Simulation summary

Formula	Space group	System	Method	Remark	Result	experiment
delafossite CuTaN2	-	+0.8% biaxial strain in the (10-10) plane	GGA-PBE	-	average volume per atom 12.8 Å3/atom	unstrained CuTaN2 (R-3m): volume 12.38 Å³/atom (293 K, diffraction)
Ca4CCl4	I4/mmm	-	PET-MAD-S 1.6+D3(BJ) (machine-learned potential)	-	average volume per atom 21.2 Å3/atom	-
Sb2S3	C2/m	-	r2SCAN+rVV10	-	computed minimum direct band gap 1.376 eV	Sb2S3 (Pnma): smallest direct gap 1.72 eV (single crystal, direct, optical absorption)
GeMgO2	P21/m	on the lattice of SnMgO2	PW91	-	reciprocal of the direction-averaged inverse hole effective mass 1.109 m_0	-
Sn2ZrTiO6	Pmm2	-1.5% uniaxial strain along [010]	rev-vdW-DF2	doubtful	electron effective mass 0.52 m_0	-
ordered NiGe0.5Si0.5	Cm	-	LDA	-	cell length a 11.17 Å; lattice parameter b 6.688 Å; cell length c 5.196 Å; mass density 7.464 g/cm^3; average nearest-neighbor distance 2.270 Å; angle between the a and c axes of the conventional cell 90.09 degrees	-
Ti8Al2C3N3	P3m1	-	PET-OMat-S (machine-learned potential)	-	frequency of the lowest Γ-point optical mode (negative values denote imaginary frequencies) 62.04 cm-1	-
Li3ScGa2S6	-	isolated sheet, on the lattice of Li3AlGa2S6	r2SCAN+rVV10	-	computed bandgap 3.11 eV	-
Ga4PBiSb2	I-4	-	LDA	-	formation energy from the elements -0.11 eV/atom	-
TiPt3Si4	Pm	at 6 GPa	WC	-	N(E) within ~0.2 eV of E_F 0.565 states/eV per atom	-
CdSn3O4	Cm	on the lattice of CdZn3O4	PW91	doubtful: the gap is so narrow that the bands may be inverted	electron effective mass 0.31 m_0	-
beta-Li3PO4	Pmn21	-0.75% biaxial strain in the (100) plane	PET-MAD-S 1.6 (machine-learned potential)	-	average volume per atom 9.5 Å3/atom	unstrained Li3PO4 (Pmn21): volume 9.72 Å³/atom (diffraction)
In2P3	C2/m	on the lattice of Au2P3	GGA-PBE	-	N(E) within ~0.2 eV of E_F 0.391 states/eV per atom	-
AgCu2Al	F-43m	-	SevenNet-0 (machine-learned potential)	-	average volume per atom 13.9 Å3/atom	-
CdSbSnBr	Pmmn	-	GGA-PBEsol	-	average volume per atom 27.3 Å3/atom	-
CoNi2TiAl4	Pmmm	-	GGA-PBE	-	average volume per atom 13.1 Å3/atom	-
Ta2Si4C5	R-3m	-	PET-OMAD-S (machine-learned potential)	doubtful: it includes the strain energy of another functional's geometry	formation energy from the elements -0.07 eV/atom	-
ordered Sc0.5Al0.5N	Pna21	-	PET-OMat-S (machine-learned potential)	-	relative total energy (R-3m phase taken as zero) -10.88 meV atom⁻¹	-
VFeC	P3m1	-	SevenNet-0 (machine-learned potential)	-	elastic tensor component C44 59.04 GPa	-
cubic BaZrO3	Pm-3m	-1% uniaxial strain along [111]	GGA-PBE	-	energy difference ΔE with respect to the unstrained lattice 1.117 meV atom⁻¹; uniaxial stress (+ tensile, − compressive) -2.179 GPa	-
Cd2YNbO6	Cc	-	HSE06@PBE	-	computed minimum direct band gap 4.260 eV	-
Pd2Co2GeSi	P-6m2	-	r²SCAN	not the ground state; doubtful	magnetic moment 0.52 μB/atom	-
wurtzite MgS	P63mc	-	PET-OMat-S (machine-learned potential)	-	average volume per atom 23.1 Å3/atom	MgS (Fm-3m): volume 17.61 Å³/atom (diffraction)
NbPtNi	Imm2	-	GGA-PBE	-	N(E) within ~0.2 eV of E_F 0.692 states/eV per atom; mean carrier speed at the Fermi energy 4.544 10⁵ m/s	-